DFT results

[GGA-PBEsol] Zr2Ru3In (P4/mmm): stiffness matrix element C33 = 320.7 GPa, stiffness matrix element C44 = 73.07 GPa, intraband plasma frequency ω_p (isotropic average) = 4.636 eV, intraband plasma energy for polarisation parallel to the basal plane = 4.617 eV, ω_p ∥ c = 4.674 eV, mean ρ_0 × λ over crystal directions = 14.04 10⁻¹⁶ Ω m²
[GGA-PBEsol] MgSiN2 (P3m1): stiffness matrix element C33 = 323.9 GPa, stiffness matrix element C44 = 58.00 GPa, Poisson's ratio (Hill) = 0.279, polycrystalline longitudinal sound velocity = 9.351 km s⁻¹, v_t (polycrystal) = 5.181 km s⁻¹, θ_D from the mean sound velocity = 775.7 K [experimental value: MgSiN2 (Pna21): Poisson's ratio = 0.237 (ceramic), longitudinal speed of sound = 10.33 km/s (polycrystal), transverse speed of sound = 5.99 km/s (polycrystal), Debye temperature = 900 K (polycrystal, from elastic constants)]